First-principles data

r2SCAN+rVV10 predicts that Ag2MgGeTe4 (space group I-42m) has a mass density of 5.43 g/cm3, a decomposition energy (negative if stable) of 37 meV per atom and an energy of cohesion of 3.06 eV per atom.

the study of adsorption in HSE06+D4 (starting from r2SCAN's structures) gives the (102) facet of tetragonal Si₂BP (space group I-42d) a ΔE_O* (HSE06+D4) of -1.14 eV.

r2SCAN+rVV10 predicts that orthorhombic Nd₂NCl₃ (space group Pbcn) has a shear modulus of 23 GPa and a Young's modulus of elasticity of 59 GPa.

r2SCAN+D4 predicts that trigonal Ge₅As₂Te₈ (space group P-3m1) has a net magnetic moment μ of 0.0 μB/atom.

r2SCAN+rVV10 gives orthorhombic Sc₄SnS₂ (space group Cmcm) a B_0 of 92 GPa.

r²SCAN gives the (110) facet of tetragonal ordered Hf₀.₅Ti₀.₅N (space group P4/mmm) (slab: large) an E_ads of OH (r2SCAN) of -2.008 eV.

r²SCAN predicts that the (0001) facet of rhombohedral Ca₂PI (space group R-3m) has a VBM depth below vacuum of 5.2 eV.

HSE06, as a correction to r2SCAN+rVV10 predicts that the (10-12) facet of trigonal Mg₂ZnO₃ (space group P-3m1) has a HSE06 depth of the valence band maximum below the vacuum level of 6.01 eV and a HSE06 electron affinity of 0.97 eV.

the study of adsorption in BEEF-vdW (on RPBE's structures) gives the (10-10) facet of hexagonal NbAu₂ (space group P6/mmm) (slab: large) a BEEF-vdW ensemble spread in ΔE_ads(CO) of 0.20 eV.

Experimentally, K3VO4 (I-42m) has a volume of 17.82 Å³/atom (diffraction). r2SCAN+rVV10 gives tetragonal K₃VO₄ (space group I-42m) a volume of 18 Å3/atom.

r2SCAN+rVV10 gives orthorhombic LaY₃Sb₄ (space group Cmmm) a volume of 31 Å3/atom.

HSE06 with spin-orbit coupling predicts that tetragonal Bi₃O₂S₃ (space group I4/mmm) has a calculated bandgap of 0.4 eV.

r²SCAN predicts that a neutral copper vacancy defect in monoclinic Na₂Cu₂ThSe₄ (space group C2/m) has a vacancy-induced change in total magnetic moment of 0.00 μ_B.

r2SCAN+rVV10 gives rhombohedral HoBiSe₃ (space group R3m) a B_0 of 35 GPa.

r²SCAN predicts that La2CoSn4 (space group Amm2) has a shear modulus of 36 GPa and a Young's modulus of elasticity of 90 GPa.

r²SCAN predicts that Ca2Cu4GaSi3 (space group P4mm) has a shear modulus of 50 GPa and a Young's modulus of elasticity of 128 GPa.

r2SCAN+rVV10 predicts that rhombohedral Mg₃Al₂Se₆ (space group R-3m) has a volume of 23 Å3/atom.

r2SCAN+rVV10 predicts that the (201) facet of orthorhombic Ca₃YTe₄ (space group Cmmm) has a vacuum work function of 2.7 eV.

r²SCAN predicts that Ti6CN (space group C2) has a net magnetic moment μ of 0.0 μB/atom.

HSE06 gives monoclinic CsBaNbSe₄ (space group P2₁/m) a calculated bandgap of 2.5 eV.

r²SCAN predicts that a neutral barium vacancy defect in orthorhombic BaPtSn (space group Pnma) (in the barium-rich limit) has a defect formation enthalpy ΔH_f of 2.3 eV.

HSE06 gives rhombohedral Sr₂₄TaV₁₅O₆₄ (space group R3m) a calculated bandgap of 5.3 eV.

r²SCAN predicts that cubic ordered Ba₀.₅Sr₀.₅HfO₃ (space group Fm-3m) has a ΔE_f of -3.6 eV per atom.

r2SCAN+rVV10 predicts that the (013) facet of orthorhombic Y₂TeSe₂ (space group Pnma) has a γ_surf of 0.7 J m-2.